formula, symmetry, system, theory, remark, result, experimental value
ordered Hf₀.₅Zr₀.₅Mo₂, F4̄3m, -, MS2, -, D(E) averaged from about 0.2 eV below to about 0.2 eV above EF 0.525 states/eV per atom, -
PtNi₂Pb, I4̄m2, -, HSE06, -, D(E) averaged from about 0.2 eV below to about 0.2 eV above EF 0.427 states/eV per atom; mean magnitude of the group velocity on the Fermi surface 6.256 10⁵ m/s, -
CoGeN₂, P6₃/mmc, -, LDA, -, D(E) averaged from about 0.2 eV below to about 0.2 eV above EF 0.803 states/eV per atom, -
NbCdGa2, P4/mmm, -, MS-PBEl, -, D(E) averaged from about 0.2 eV below to about 0.2 eV above EF 0.583 states/eV per atom; mean magnitude of the group velocity on the Fermi surface 4.659 10⁵ m/s, -
TaRuNiAl, P4mm, -, r²SCAN, -, D(E) averaged from about 0.2 eV below to about 0.2 eV above EF 0.781 states/eV per atom; mean magnitude of the group velocity on the Fermi surface 3.608 10⁵ m/s, -
Co₂NiAl, P4/mmm, at 6 GPa, HSE06, -, D(E) averaged from about 0.2 eV below to about 0.2 eV above EF 0.256 states/eV per atom; spin polarisation near the Fermi level -0.77 %; maximum local spin moment 1.950 μ_B, -
ZrTiZn₂Cu₂In₂, P4̄m2, -, vdW-DF3-opt2, -, D(E) averaged from about 0.2 eV below to about 0.2 eV above EF 0.511 states/eV per atom, -
Au₃Ag₄, Immm, +2.4% uniaxial strain along [010], LDA, -, D(E) averaged from about 0.2 eV below to about 0.2 eV above EF 0.247 states/eV per atom, -
AgNi₅, Pmmm, -, HSEsol, doubtful: the cell isn't fully relaxed, D(E) averaged from about 0.2 eV below to about 0.2 eV above EF 0.281 states/eV per atom; spin polarisation near the Fermi level -24.57 %; maximum local spin moment 0.932 μ_B, -
BaRhZn₂, R3m, on the lattice of BaRhCu2, LDA, -, D(E) averaged from about 0.2 eV below to about 0.2 eV above EF 0.451 states/eV per atom; mean magnitude of the group velocity on the Fermi surface 4.309 10⁵ m/s, -
PbCrF₆, R3̄, on the lattice of PbMoF6, GGA-PBEsol, -, D(E) averaged from about 0.2 eV below to about 0.2 eV above EF 0.995 states/eV per atom; spin polarisation near the Fermi level 100 %, -
SnSe2, P63/mmc, -, HISS+SOC, -, D(E) averaged from about 0.2 eV below to about 0.2 eV above EF 0.256 states/eV per atom, -
HfTiSi, Ima2, -, LDA, -, D(E) averaged from about 0.2 eV below to about 0.2 eV above EF 0.486 states/eV per atom; relative energy E_rel (reference: P6̄2m structure) 77.17 meV atom⁻¹, -
Sn2PbSi, P3m1, -, LDA, -, D(E) averaged from about 0.2 eV below to about 0.2 eV above EF 0.203 states/eV per atom, -
ZrZn₂Ga, I4/mmm, on the lattice of ZrAu2Ga, r²SCAN, -, "D(E) averaged from about 0.2 eV below to about 0.2 eV above EF 0.516 states/eV per atom; mean magnitude of the group velocity on the Fermi surface 5.335 10⁵ m/s; direction-averaged Drude plasma frequency 5.085 eV; basal-plane Drude plasma energy ħω_p 4.788 eV; ħω_p,c 5.633 eV; ⟨ρλ⟩ (orientational average) 11.55 10⁻¹⁶ Ω m²", -
SrAuZn₂Sn, I4mm, -, MGGAC, -, D(E) averaged from about 0.2 eV below to about 0.2 eV above EF 0.322 states/eV per atom, -
CoW, Pm3̄m, on the lattice of CoFe, GGA-PBEsol, -, D(E) averaged from about 0.2 eV below to about 0.2 eV above EF 1.423 states/eV per atom; maximum local spin moment 0.000 μ_B, -
Pt₅Au, P4/mmm, -, LAK, -, D(E) averaged from about 0.2 eV below to about 0.2 eV above EF 1.419 states/eV per atom, -
Nb₆InSn, Pm3̄, +2% uniaxial strain along [001], r²SCAN, -, D(E) averaged from about 0.2 eV below to about 0.2 eV above EF 1.320 states/eV per atom; E_strain 1.614 meV atom⁻¹; applied uniaxial stress (σ > 0 for tension) 2.197 GPa, -
GdFe₂Si₂, I4/mmm, -, HSE06, doubtful, D(E) averaged from about 0.2 eV below to about 0.2 eV above EF 0.309 states/eV per atom; spin polarisation near the Fermi level 17.93 %; maximum local spin moment 7.219 μ_B, -
Ga2TeSe, R-3m, -, HSE06, -, D(E) averaged from about 0.2 eV below to about 0.2 eV above EF 0.392 states/eV per atom; mean magnitude of the group velocity on the Fermi surface 9.898 10⁵ m/s; Hill-averaged shear modulus GH 18.18 GPa; E_Hill 49.41 GPa; C11 89.31 GPa; C12 44.49 GPa, -
Sr2CaMg3, P4/mmm, -, LDA, -, D(E) averaged from about 0.2 eV below to about 0.2 eV above EF 0.890 states/eV per atom, -
L10 CoPt, P4/mmm, -, HSE06, -, D(E) averaged from about 0.2 eV below to about 0.2 eV above EF 0.391 states/eV per atom; spin polarisation near the Fermi level -44.48 %; maximum local spin moment 2.360 μ_B, "ordered moment 1.7 μB (for Co, on a powder)"
ordered PbGe₀.₅Si₀.₅, P3m1, -, r²SCAN, -, D(E) averaged from about 0.2 eV below to about 0.2 eV above EF 0.377 states/eV per atom, -